Computed values

Q: What does PET-OMAD-S (machine-learned potential) give for zincblende gallium nitride (P = 12 GPa)?
A: The VRH shear modulus G is 101.0 GPa, the Young's modulus (Voigt–Reuss–Hill average) is 264.8 GPa, the elastic tensor component C11 is 310.5 GPa, the elastic tensor component C12 is 194.4 GPa, the elastic tensor component C44 is 146.4 GPa and the polycrystalline Poisson's ratio ν (Hill average) is 0.311.
In the lab, GaN (F-43m) shows a Young's modulus of 293 GPa (film, Berkovich nanoindentation), a C12 of 149 GPa (film, 515 nm, 295 K, surface Brillouin scattering) and a C44 of 157.7 GPa (film, 515 nm, 295 K, surface Brillouin scattering). In the lab, GaN (F-43m) at ambient pressure shows a C11 of 285 GPa (4.7 K, picosecond acoustics). In the lab, GaN (P63mc) at ambient pressure shows a shear modulus of 120 GPa (isotropic average) and a Poisson's ratio of 0.255 (isotropic average of measured elastic constants).

Q: What does MACE-MPA-0 (machine-learned potential) give for orthorhombic HfTaGa (Ima2)?
A: The VRH shear modulus G is 57.94 GPa, the Young's modulus (Voigt–Reuss–Hill average) is 155.1 GPa, the polycrystalline Poisson's ratio ν (Hill average) is 0.339, the polycrystalline longitudinal elastic wave velocity v_l is 4.248 km s⁻¹, the polycrystalline transverse sound velocity is 2.099 km s⁻¹ and the Debye characteristic temperature from elastic data is 267.4 K.

Q: What does MACE-MPA-0 (machine-learned potential) give for orthorhombic ZrTaNb2N4 (Pmm2)?
A: The VRH shear modulus G is 166.0 GPa, the Young's modulus (Voigt–Reuss–Hill average) is 425.2 GPa, the polycrystalline Poisson's ratio ν (Hill average) is 0.281, the polycrystalline longitudinal elastic wave velocity v_l is 7.546 km s⁻¹, the polycrystalline transverse sound velocity is 4.167 km s⁻¹ and the Debye characteristic temperature from elastic data is 618.6 K.

Task: estimate the SevenNet-0 (machine-learned potential) result for monoclinic KNa5H4F2 (Cm).
Answer: VRH shear modulus G 12.59 GPa, Young's modulus (Voigt–Reuss–Hill average) 31.49 GPa, maximum phonon frequency at Γ (simulation cell) 818.7 1/cm, alloy formation enthalpy from the P-3m1 parent compounds K3H2F and Na3H2F 26.89 meV atom⁻¹, polycrystalline Poisson's ratio ν (Hill average) 0.251 and polycrystalline longitudinal elastic wave velocity v_l 4.502 km s⁻¹

Q: What does PET-OMat-S (machine-learned potential) give for trigonal Hg8S3SeTe4 (P3m1)?
A: The VRH shear modulus G is 11.85 GPa, the Young's modulus (Voigt–Reuss–Hill average) is 32.27 GPa, the elastic tensor component C11 is 55.51 GPa, the elastic tensor component C12 is 32.23 GPa, the elastic tensor component C13 is 27.06 GPa and the elastic tensor component C33 is 66.15 GPa.

Task: estimate the PET-OMAD-S (machine-learned potential) result for orthorhombic RuPdInGa (Pmmm).
Answer: VRH shear modulus G 65.42 GPa, Young's modulus (Voigt–Reuss–Hill average) 173.3 GPa, polycrystalline Poisson's ratio ν (Hill average) 0.325, polycrystalline longitudinal elastic wave velocity v_l 4.853 km s⁻¹, polycrystalline transverse sound velocity 2.474 km s⁻¹ and Debye characteristic temperature from elastic data 333.0 K

Task: estimate the SevenNet-0 (machine-learned potential) result for LaRhP (P63/mmc).
Answer: VRH shear modulus G 21.01 GPa, Young's modulus (Voigt–Reuss–Hill average) 59.58 GPa, elastic tensor component C11 167.3 GPa, elastic tensor component C12 138.1 GPa, elastic tensor component C13 86.80 GPa and elastic tensor component C33 148.7 GPa

Q: What does MACE-MPA-0 (machine-learned potential) give for CaAgGa2Ge (I4mm)?
A: The VRH shear modulus G is 18.11 GPa, the Young's modulus (Voigt–Reuss–Hill average) is 48.79 GPa, the elastic tensor component C11 is 64.92 GPa, the elastic tensor component C12 is 38.75 GPa, the elastic tensor component C13 is 44.88 GPa and the elastic tensor component C33 is 110.8 GPa.